DFT results

Crystal & Symmetry & Case & Method & Remark & Result & experiment \\
\hline
HgPb3Se4 & #215 & - & DFT-PBEsol & doubtful: the cell and its end members may not have kept one structure & energy relative to the composition-weighted average of HgSe and PbSe in their F-43m forms 31.94 meV per atom & - \\
Ge2N2O & #36 & +3% uniaxial strain along [010] & r2SCAN+D3(BJ)-ATM & - & E_strained − E_unstrained 5.618 meV per atom; uniaxial tensile stress (negative in compression) 4.460 GPa & - \\
As8Ni3Pt & #148 & - & SevenNet-l3i5 (machine-learned potential) & - & shear sound speed (polycrystalline) 2.254 km s⁻¹; Debye temperature ΘD from the average sound velocity 294.8 K & - \\
Rb2Mg2AsBi & P4mm & - & DFT-PBEsol & - & harmonic average of the effective mass of holes over crystal directions 0.448 m0; GH 14.67 GPa; Young's modulus (Voigt–Reuss–Hill average) 36.03 GPa; C11 53.99 GPa; C12 7.48 GPa & - \\
CsH2NaPd & #107 & - & DFT-r2SCAN & - & mean atomic volume 22.5 Å3/atom & - \\
ordered Mg0.5Hg0.5Te & #156 & at 2 GPa & DFT-HSE06 & - & theoretical VBM–CBM gap 1.14 eV & - \\
BaSnN2 & P4/nmm & on the lattice of BaTiN2 & DFT-PBEsol & doubtful: the gap is so narrow that the bands may be crossed or inverted & theoretical smallest valence-to-conduction band gap at the same k-point 0.176 eV & - \\
Cl6KNaZr & #82 & - & DFT-PBEsol & doubtful & harmonic average of the effective mass of holes over crystal directions 2.108 m0 & - \\
ordered Ta2.5Nb0.5C2 & #83 & at 1.5 GPa & CHGNet 0.3.0 (machine-learned potential) & without LO-TO splitting & ω_max(Γ) 569 1/cm & - \\
CeIN & #129 & - & HSE06+D3(BJ) & without LO-TO splitting & ω_max(Γ) 577 1/cm & - \\
Au2Cl2CsI & #11 & - & DFT-r2SCAN & - & E_f -0.84 eV atom⁻¹ & - \\
Ga2Na2OSe3 & #5 & - & DFT-PBEsol & - & lowest Γ-point phonon frequency excluding acoustic modes (imaginary reported as negative) 60.24 1/cm; mean electronic dielectric constant ε∞ 5.332; directionally averaged long-wavelength refractive index 2.309 & - \\
CsLaSeTe & #160 & - & PET-OMat-S (machine-learned potential) & - & C44 15.29 GPa; Hill-averaged Poisson ratio 0.265; longitudinal wave speed cL in a polycrystal 3.078 km s⁻¹; shear sound speed (polycrystalline) 1.741 km s⁻¹; Debye temperature ΘD from the average sound velocity 168.1 K & - \\
Ag2Ca & #74 & +1.5% biaxial strain in the (010) plane & MACE-MPA-0 (machine-learned potential) & - & lowest Γ-point phonon frequency excluding acoustic modes (imaginary reported as negative) 50.96 1/cm & - \\
FrAlS2 & C2/c & on the lattice of FrGaS2 & DD-PBE0 & - & theoretical VBM–CBM gap 5.22 eV & - \\
CaMn2Sb2 & P21/m & - & DFT-PBEsol & - & magnetic moment per atom 0.95 μB per atom & - \\
ordered Mg0.75Cd0.25Te0.25S0.75 & #160 & +1% uniaxial strain along [11-20] & DFT-r2SCAN & - & ε(0) 7.4 & - \\
In6O12W & #148 & -1.2% uniaxial strain along [0001] & mBJ & - & theoretical VBM–CBM gap 4.12 eV & - \\
CuGa2AsSe2 & I-4m2 & - & DFT-HSE06 & - & theoretical VBM–CBM gap 0.90 eV & - \\
Au3Mo & #194 & - & DFT-r2SCAN & - & E_f 0.40 eV atom⁻¹ & - \\
CoGaMn2 & #99 & on the lattice of Mn2CoAl & DFT-r2SCAN & doubtful: a reported test of magnetic order or of stability may not show what is said of it & magnetic moment per atom 1.97 μB per atom & unstrained CoGaMn2 (F-43m): saturation moment per atom = 0.495 μB (polycrystal, 5 K, SQUID) \\
AsFe2PTe2 & #2 & - & MACE-MPA-0 (machine-learned potential) & - & mean atomic volume 17.1 Å3/atom & - \\
MgN3O6Rb & #146 & - & HSE06+BSE & - & electron–hole binding energy of the lowest direct excitonic state 3.721 eV; lowest dipole-allowed exciton energy 3.393 eV & - \\
CaP2Ru2 & #139 & - & BEEF-vdW & - & E_f -0.89 eV atom⁻¹ & - \\
Hg3Se2Te & #156 & - & LC-ωPBE & - & theoretical smallest valence-to-conduction band gap at the same k-point 3.760 eV & - \\
BGa2P3 & #36 & - & DFT-r2SCAN & - & theoretical smallest valence-to-conduction band gap at the same k-point 1.803 eV & - \\
AgPdTi4 & #65 & - & MACE-MPA-0 (machine-learned potential) & - & GH 42.88 GPa; Young's modulus (Voigt–Reuss–Hill average) 116.2 GPa; Hill-averaged Poisson ratio 0.354; longitudinal wave speed cL in a polycrystal 5.296 km s⁻¹; shear sound speed (polycrystalline) 2.515 km s⁻¹; Debye temperature ΘD from the average sound velocity 330.4 K & - \\
BeAg2SnTe3Se & P1 & - & DFT-r2SCAN & - & lattice constant a 6.221 angstrom; lattice parameter b 6.305 angstrom; c-axis length 7.309 angstrom; crystal density 5.801 g/cm^3; mean nearest-neighbour distance 2.478 angstrom & - \\
InAu2Sb & Pmmm & - & SevenNet-l3i5 (machine-learned potential) & without LO-TO splitting & ω_max(Γ) 118 1/cm & - \\
Ta2HfAl9 & Fmmm & - & DFT-HSE06 & doubtful: it includes the strain energy of another functional's geometry & E_f -0.40 eV atom⁻¹ & - \\
AgTi2 & #139 & +2% uniaxial strain along [100], other dimensions held & DFT-HSE06 & without LO-TO splitting & ω_max(Γ) 303 1/cm & - \\
ordered SiSbTe0.5Se2.5 & #1 & - & GLLB-SC & - & theoretical smallest valence-to-conduction band gap at the same k-point 1.196 eV & - \\